Calculated properties

Ti₅HfC₃N₃ in Cm, (100)-plane biaxial strain: +2.4% / DFT-r2SCAN / lattice constant a: 13.28 angstrom / cell length b: 3.139 angstrom / lattice constant c: 6.291 angstrom / density ρ: 6.465 g/cc / mean NN distance: 2.120 angstrom / minimum first-shell distance around N: 2.089 angstrom
GaAlAsBi in I2₁2₁2₁ / DFT-r2SCAN / lattice constant a: 6.017 angstrom / cell length b: 6.023 angstrom / lattice constant c: 11.93 angstrom / density ρ: 5.848 g/cc / mean NN distance: 2.542 angstrom / minimum first-shell distance around Al: 2.477 angstrom
CoAuInBi intermetallic in Pmn2₁ / DFT-r2SCAN / lattice constant a: 3.425 angstrom / cell length b: 7.111 angstrom / lattice constant c: 6.733 angstrom / density ρ: 11.74 g/cc / mean NN distance: 2.654 angstrom / minimum first-shell distance around Au: 2.746 angstrom
scandium aluminum nitride Sc₅AlN₆ in C2/m, uniaxial strain ε = +0.5% along [100] / DFT-PBE / lattice constant a: 9.994 angstrom / cell length b: 4.475 angstrom / lattice constant c: 6.294 angstrom / density ρ: 4.178 g/cc / mean NN distance: 2.192 angstrom / minimum first-shell distance around Sc: 2.205 angstrom
ErVO₄ (erbium orthovanadate) in I4₁/amd / PBE+U / lattice constant a: 7.151 angstrom / lattice constant c: 6.319 angstrom; vs experiment: a = 7.096, c = 6.273 Å (powder)
rock-salt zirconium monocarbide / DFT-PBE / lattice constant a: 4.711 angstrom / density ρ: 6.560 g/cc / mean NN distance: 2.355 angstrom / minimum first-shell distance around C: 2.355 angstrom / longest C–neighbour distance in the first coordination sphere: 2.355 angstrom; vs experiment: a = 4.68 Å (fcc, pyrolytic deposit), density = 6.56 g/cm³ (cubic, theoretical)
Al₆PAs₃Sb₂ in Cm, under 4 GPa / DFT-PBE / lattice constant a: 17.63 angstrom / cell length b: 4.066 angstrom / lattice constant c: 8.153 angstrom / density ρ: 3.860 g/cc / mean NN distance: 2.444 angstrom / minimum first-shell distance around Sb: 2.591 angstrom
C₂GeSi in C2/m, under 6 GPa / DFT-PBE / lattice constant a: 9.283 angstrom / cell length b: 2.736 angstrom / lattice constant c: 6.894 angstrom / density ρ: 4.748 g/cc / mean NN distance: 1.770 angstrom / minimum first-shell distance around Ge: 2.068 angstrom